Computed values

* Ba2TlNbO6 (space group #225): revTPSS calculated smallest direct gap 2.771 eV
* SiGe4C3 (space group #121), biaxial ε∥ = +4.5%, (100) plane: vdW-DF (remark: doubtful: the gap is so narrow that the bands may be crossed or inverted) calculated smallest direct gap 0.040 eV
* PtI2Br (space group #15), under biaxial strain of +2% in the (001) plane, other dimensions fixed: r2SCAN0 calculated smallest direct gap 1.883 eV
* Mg2ZnSn3O6 (space group Cm): hybrid DFT (HSE06) calculated smallest direct gap 2.783 eV, hole mass (harmonic mean over directions) 0.792 m_e
* Cd4Zn3S6Se (space group #160): DFT-PBEsol calculated smallest direct gap 0.654 eV
* Zn2Pb5S5Se2 (space group #8): DFT (r2SCAN) calculated smallest direct gap 1.484 eV
* Cd3Y2O6 (space group #160): DFT (r2SCAN) calculated smallest direct gap 1.405 eV
* ordered In0.5Ga0.5P (space group #156), biaxial ε∥ = +1.5%, (0001) plane: DFT-PBEsol calculated smallest direct gap 0.311 eV [experiment: unstrained In0.5Ga0.5P (alloy, F-43m): band gap = 1.9 eV (295 K)]
* C7H6IN3O4S2 (space group #1): TASK calculated smallest direct gap 3.916 eV
* Kr (krypton) (space group #194), +1% strain applied along the [1-100] axis: rVV10 calculated smallest direct gap 6.759 eV [experiment: unstrained Kr (solid, Fm-3m): band gap = 11.7 eV]
* ordered AlI0.5Br0.5 (space group #12): GW (G0W0 from PBEsol) calculated smallest direct gap 1.451 eV
* PdGeTe3 (space group #12): hybrid DFT (HSE06) calculated smallest direct gap 0.682 eV, median energy of the optical transitions 2.893 eV
* SnCd5SeTe5 (space group #6): hybrid DFT (HSE06) calculated smallest direct gap 1.327 eV
* ordered Sn0.5Si0.5N (space group #46), 10 GPa: B1WC calculated smallest direct gap 2.044 eV
* In6GaN7 (space group #146): hybrid DFT (HSE06) calculated smallest direct gap 0.741 eV
* SrCu2O2 (space group #141), under biaxial strain of +1.5% in the (110) plane, other dimensions fixed: GW (G0W0 from r2SCAN) calculated smallest direct gap 2.557 eV [experiment: unstrained SrCu2O2 (tetragonal, I41/amd): optical gap = 3.3 eV (direct, approximate)]
* C20H17ClN2O4 (space group P1), at 2 GPa: PBEsol0 calculated smallest direct gap 4.869 eV
* ordered Sn0.2Ge0.8Se0.6Te0.4 (space group #107): HSEsol calculated smallest direct gap 0.636 eV
* Pb2SSe, sheet, -1.6% biaxial strain in its plane: HSEsol calculated smallest direct gap 1.751 eV
* B2S2O9 (space group #5), 6 GPa: DD-RSH-CAM calculated smallest direct gap 12.83 eV
* ScGaNb2O8 (space group #2), biaxial ε∥ = +3%, (010) plane: hybrid DFT (HSE06) calculated smallest direct gap 4.583 eV
* C10H12N4O5Se (space group #1): HSE06+D3 calculated smallest direct gap 4.196 eV
* ordered Mg0.5Zn0.5GaAlO4 (space group #44), biaxial ε∥ = -0.5%, (001) plane: mTASK calculated smallest direct gap 5.605 eV
* Ti6Ga2S (space group #225): rSCAN (remark: doubtful: the gap is so narrow that the bands may be crossed or inverted) calculated smallest direct gap 0.184 eV
* InAl3BAs5 (space group #160): r2SCANh calculated smallest direct gap 0.342 eV
* ordered Cd0.125Zn0.875O (space group #156): hybrid DFT (HSE06) calculated smallest direct gap 2.188 eV
* CsCdInP2 (space group #12): DFT-PBEsol calculated smallest direct gap 0.655 eV
* SiC (space group P3m1), +1.5% shear strain between [11-20] and [0001]: SCAN0 calculated smallest direct gap 4.870 eV, median energy of the optical transitions 9.712 eV [experiment: unstrained SiC (cubic, F-43m): smallest direct gap = 6.0 eV (300 K)]
* YInAl2O6 (space group #8): r2SCAN+D3(BJ) calculated smallest direct gap 3.452 eV
* ordered Cd0.4Mg0.6S0.6Se0.4 (space group #44), biaxial ε∥ = -1.6%, (010) plane: DFT (r2SCAN) calculated smallest direct gap 2.305 eV
* Mg2Sc2O5 (space group #194), uniaxial ε_[1-100] = -4.5%, ε⊥ = 0: r2SCANh calculated smallest direct gap 4.892 eV
* ordered SrPb2O2Br0.5Cl1.5 (space group #1), biaxial ε∥ = -2%, (001) plane: hybrid DFT (HSE06) calculated smallest direct gap 3.321 eV